First-principles data

formula; symmetry; system; theory; remark; result; experiment
Cd2BiCl; P-6m2; -; DFT (r2SCAN); -; "density of states within about 0.2 eV of the Fermi energy 0.231 states/eV per atom; mean magnitude of the group velocity on the Fermi surface 4.733 10⁵ m/s"; -
Cu-Rh-Al compound CuRhAl; Pmmm, orthorhombic; lattice fixed to that of RuRhAl; DFT (r2SCAN); -; "density of states within about 0.2 eV of the Fermi energy 0.440 states/eV per atom; mean magnitude of the group velocity on the Fermi surface 6.401 10⁵ m/s"; -
SnReSe₄ (tin rhenium selenide); P6̄m2, hexagonal; +1.6% isotropic strain within the (0001) plane; DFT-LDA; -; "density of states within about 0.2 eV of the Fermi energy 0.491 states/eV per atom; strain-induced change in total energy 4.424 meV atom⁻¹; mean in-plane normal stress in the tension-positive convention 2.455 GPa"; -
rock-salt FeO; -; -; DFT (PBEsol); -; "density of states within about 0.2 eV of the Fermi energy 0.643 states/eV per atom; mean magnitude of the group velocity on the Fermi surface 3.086 10⁵ m/s; spin polarization near EF -93.00 %; highest spin magnetic moment among all atomic sites 3.604 μ_B"; ordered moment = 4.03 μB (for Fe, for the composition Fe₀.₉₉O, at 8 K, by neutron diffraction, on a powder)
WC-type NbN; -; -; MS2; -; density of states within about 0.2 eV of the Fermi energy 0.084 states/eV per atom; -
WTiSi₂ (tungsten titanium silicide); Pmc2₁, orthorhombic; +1% uniaxial strain parallel to [001]; DFT (PBEsol); -; "density of states within about 0.2 eV of the Fermi energy 0.715 states/eV per atom; strain-induced change in total energy 0.718 meV atom⁻¹; stress along the uniaxial loading direction (positive for tension) 1.670 GPa"; -
AgInCuSn; Pm; -; DFT-LDA; -; density of states within about 0.2 eV of the Fermi energy 0.332 states/eV per atom; -
Mo2GeO2; -; sheet; MS2; -; density of states within about 0.2 eV of the Fermi energy 0.880 states/eV per atom; -
MnP-type PtGe; Pnma, orthorhombic; +1% isotropic strain within the (001) plane; r2SCAN+rVV10; -; density of states within about 0.2 eV of the Fermi energy 0.231 states/eV per atom; -
GaLi₂BC₂; P6̄m2, hexagonal; -; DFT (PBEsol); -; density of states within about 0.2 eV of the Fermi energy 0.109 states/eV per atom; -
CuFeSe₂ (copper iron selenide); P3m1, trigonal; -; DFT-LDA; -; "density of states within about 0.2 eV of the Fermi energy 1.155 states/eV per atom; mean magnitude of the group velocity on the Fermi surface 1.899 10⁵ m/s; spin polarization near EF -39.30 %; highest spin magnetic moment among all atomic sites 2.986 μ_B"; -
Sr₂RuNbO₆ (strontium ruthenium niobium oxide); P4/mmm, tetragonal; at 1.5 gigapascals; DFT (r2SCAN); doubtful; "density of states within about 0.2 eV of the Fermi energy 0.144 states/eV per atom; spin polarization near EF -89.27 %; highest spin magnetic moment among all atomic sites 0.611 μ_B"; -
CoIr₂NiSi₄ (cobalt iridium nickel silicide); Pm, monoclinic; at 8 gigapascals; DFT-LDA; -; density of states within about 0.2 eV of the Fermi energy 0.315 states/eV per atom; -
NbWSe₄ (niobium tungsten selenide); P6̄m2, hexagonal; -; DFT (PBE); -; density of states within about 0.2 eV of the Fermi energy 0.462 states/eV per atom; -
SnWSe₄ (tin tungsten selenide); P2/m, monoclinic; at 3 gigapascals; rVV10; -; density of states within about 0.2 eV of the Fermi energy 0.391 states/eV per atom; -
Mn-Fe-Co-Pt compound MnFeCo₃Pt₃; P4mm, tetragonal; -; DFT (PBE); -; "density of states within about 0.2 eV of the Fermi energy 0.993 states/eV per atom; spin polarization near EF -41.99 %; highest spin magnetic moment among all atomic sites 3.488 μ_B"; -